First-principles data

Within r2SCAN, W₁₁B₄P₄ in P4̄m2, no. 115 is found to have an average volume per atom of 13 Å³ per atom. ScMnP in Pnma was studied in r2SCAN, where its average volume per atom equals 15 Å³ per atom. BaFeI₄ in P2₁/m, no. 11 was studied in r2SCAN, where its average volume per atom equals 44 Å³ per atom. SnO in P31c was studied in PBE, where its average volume per atom equals 21 Å³ per atom. As measured, SnO (P4/nmm) has a volume of 18.13 Å³/atom (296 K, diffraction). NaBr₂ in C2/m, no. 12 was studied in r2SCAN, where its average volume per atom equals 31 Å³ per atom. Within r2SCAN+rVV10, BeTi2N3 in P2/m is found to have an average volume per atom of 9 Å³ per atom. MgTi₂C in P6₃/mmc, no. 194 was studied in r2SCAN, where its average volume per atom equals 15 Å³ per atom. LiAlV₄O₆ in C2/m, no. 12 was studied in PBE+U, where its average volume per atom equals 10 Å³ per atom. Within r2SCAN+D4, PBr₄ in Cm, no. 8 is found to have an average volume per atom of 35 Å³ per atom. Within r2SCAN, Ag2RuTaO6 in C2/c is found to have an average volume per atom of 13 Å³ per atom. ABW-type RbAlSiO₄ was studied in r2SCAN, where its average volume per atom equals 15 Å³ per atom. BaMgCl₄ in I4₁/a, no. 88 was studied in r2SCAN+rVV10, where its average volume per atom equals 28 Å³ per atom. nickel(II) chromite (NiCr₂O₄) in I4₁md, no. 109 was studied in r2SCAN, where its average volume per atom equals 10 Å³ per atom. Experimentally, NiCr2O4 (I41/amd) has a volume of 10.22 Å³/atom (200 K, diffraction). BaRe₂P₂ in I4/mmm, no. 139 was studied in r2SCAN, where its average volume per atom equals 20 Å³ per atom. KAgPO4 in Pccm was studied in r2SCAN, where its average volume per atom equals 17 Å³ per atom. TlTaN₂ in R3̄m, no. 166 was studied in r2SCAN+rVV10, where its average volume per atom equals 14 Å³ per atom. Within r2SCAN+rVV10, IrSCl in R3m, no. 160 is found to have an average volume per atom of 20 Å³ per atom. SnSi₃S₈ in P1, no. 1 was studied in r2SCAN+rVV10, where its average volume per atom equals 23 Å³ per atom. Fe2V2O7 in P-1 was studied in r2SCAN, where its average volume per atom equals 10 Å³ per atom. Within r2SCAN+U, Mn₄FeCr₃F₂₀ in P1̄, no. 2 is found to have an average volume per atom of 13 Å³ per atom. ThI₂F₂ in I4̄2d, no. 122 was studied in r2SCAN+rVV10, where its average volume per atom equals 26 Å³ per atom. Within r2SCAN, SrPdSn₂Bi in I4mm, no. 107 is found to have an average volume per atom of 28 Å³ per atom. Li₉Fe₂Pd₉ in P4mm, no. 99 was studied in r2SCAN, where its average volume per atom equals 13 Å³ per atom. Within r2SCAN, Zr₂AuAl₃ in R3̄m, no. 166 is found to have an average volume per atom of 18 Å³ per atom. Within r2SCAN+rVV10, SrSb2 in P21/m is found to have an average volume per atom of 32 Å³ per atom. CsBC2O6 in Cc was studied in PBE, where its average volume per atom equals 14 Å³ per atom. Within r2SCAN, Li5Pd6Pb6 in R-3 is found to have an average volume per atom of 19 Å³ per atom. Within r2SCAN+U, barium manganese tetrafluoride (BaMnF₄) in Cmc2₁, no. 36 is found to have an average volume per atom of 16 Å³ per atom. As measured, it has a volume of 16.13 Å³/atom (296 K, diffraction). Within r2SCAN, GdPtSb in P63mc is found to have an average volume per atom of 23 Å³ per atom. Within PBE, ZrO2 in C2/m is found to have an average volume per atom of 15 Å³ per atom. Experiment gives ZrO2 (P21/c) a volume of 11.70 Å³/atom (diffraction). Within r2SCAN, La2ZrS5 in Pbam is found to have an average volume per atom of 23 Å³ per atom. Experimentally, La2ZrS5 (Pnma) has a volume of 21.71 Å³/atom (100 K, diffraction). Gd2ZnTiO6 in P21/c was studied in PBE, where its average volume per atom equals 12 Å³ per atom.